DFT results

Ga₃AlP₃As [Cm, No. 8] (+1.5% uniaxial strain parallel to [010]) was studied in HSE06@PBE, where its calculated lowest direct bandgap equals 2.228 eV.

Within LDA, CaHf₂O₅ [Cmcm, No. 63] (+0.75% biaxial strain parallel to (001)) (remark: doubtful) is found to have a harmonic average of the effective mass of holes over crystal directions of 1.395 m0.

GeInGaSe₄ [I4̄m2, No. 119] was studied in PBEsol (remark: doubtful: it includes the strain energy of another functional's geometry), where its formation enthalpy equals -0.3 eV/atom.

Within PBEsol, HfZrSnGeO₈ [I4̄, No. 82] (lattice fixed to that of HfZrTiGeO₈) is found to have a nearest-neighbor distance averaged over all atoms of 1.909 Å and a mean bond length between the Sn site and its 4 nearest neighbours of 1.968 Å.

Within GFN1-xTB (tight binding), W₂Nb₂Se₇Te [P3m1, No. 156] is found to have a lowest zone-center optical phonon frequency (negative if imaginary) of 10.17 cm^-1.

Mn₂AuZn [P4/mmm, No. 123] (-0.75% uniaxial strain parallel to [001]) was studied in CHGNet 0.3.0 (machine-learned potential), where its volume per atom equals 16 Å3/atom.

ordered In₀.₂₅Ga₀.₇₅Te [P3m1, No. 156] was studied in r2SCAN+rVV10, where its calculated lowest direct bandgap equals 0.627 eV.

SrTa₂V₂O₁₁ [R3̄m, No. 166] was studied in PBE+U, where its calculated band gap on the k-point mesh, which may exceed the true gap (0 if below 0.1 eV) equals 2.66 eV.

YSc₂GaN₄ [P4/mmm, No. 123] (lattice fixed to that of YSc₂InN₄) was studied in r2SCAN0, where its calculated lowest direct bandgap equals 2.468 eV.

Cs₄CdPb₃Br₁₂ [Im3̄m, No. 229] was studied in LAK, where its electron effective mass equals 0.32 m0.

Within PBEsol, Zn₂LaTaN₄ [I4̄m2, No. 119] (P = 6 GPa) is found to have a density of states within about 0.2 eV of the Fermi energy of 0.022 states/eV per atom.

Al4Sb3Bi [P-4m2] was studied in PBE, where its elastic stiffness c13 equals 34.04 GPa, its elastic stiffness c33 equals 71.39 GPa, its elastic stiffness c44 equals 34.22 GPa, its VRH Poisson's ratio equals 0.256, its longitudinal wave speed cL in a polycrystal equals 4.264 km/s and its shear sound speed (polycrystalline) equals 2.442 km/s.

Within r2SCAN, B₃P₂As [I4̄m2, No. 119] (-0.5% uniaxial strain parallel to [100]) is found to have an electron effective mass of 0.32 m0.

Within PBEsol, orthorhombic tridymite (SiO2) [C2221] (remark: without LO-TO splitting) is found to have a top zone-centre optical mode of 1239 cm^-1. As measured, SiO2 (rutile (stishovite), P42/mnm) has a highest zone-centre phonon of 967 cm⁻¹ (Raman scattering).

Within PBE+D4, a two-dimensional structure of LiBr (isotropic in-plane strain of +3.2%) (remark: without LO-TO splitting) is found to have a top zone-centre optical mode of 322 cm^-1.

Within LDA, B1 VC is found to have a calculated density of 6.119 g/cm^3, a nearest-neighbor distance averaged over all atoms of 2.044 Å, an a-axis lattice constant of 4.088 Å and a mean bond length between the V site and its 6 nearest neighbours of 2.044 Å. When it is measured, the density is 5.8 g/cm³ (NaCl type, X-ray density) and a = 4.166 Å (B1 (NaCl)).

Within PBE, ScMn₆Ge₆ [P6/mmm, No. 191] is found to have a volume per atom of 14 Å3/atom. As measured, it has a volume of 14.33 Å³/atom (diffraction).

LiNiO₆Br [P312, No. 149] (lattice fixed to that of LiNiO₆I) was studied in PBE (remark: without LO-TO splitting), where its top zone-centre optical mode equals 619 cm^-1.

CdHgSTe [P3m1, No. 156] (-0.5% uniaxial strain parallel to [0001]) was studied in r2SCAN+SOC, where its volume per atom equals 30 Å3/atom.

Within MACE-MPA-0 (machine-learned potential), Mg4MnO5 [R-3m] (+1.6% uniaxial strain along [0001], other dimensions held) is found to have a strain energy of 2.376 meV atom⁻¹ and an applied uniaxial stress (σ > 0 for tension) of 4.725 GPa.

CdMnTe₂ [R3m, No. 160] was studied in SevenNet-0+D3(BJ) (machine-learned potential) (remark: not the ground state), where its volume per atom equals 32 Å3/atom.

corundum-type Mg₄Ta₂O₉ [P3̄c1, No. 165] was studied in r2SCAN (remark: doubtful: it includes the strain energy of another functional's geometry), where its formation enthalpy equals -3.1 eV/atom.

Ga2B2N3P [Pmm2] (at 4 GPa) was studied in vdW-DF-cx, where its density of states within about 0.2 eV of the Fermi energy equals 0.187 states/eV per atom.

Cu3Ti-type Cu₃Sn was studied in PBEsol, where its density of states within about 0.2 eV of the Fermi energy equals 0.269 states/eV per atom.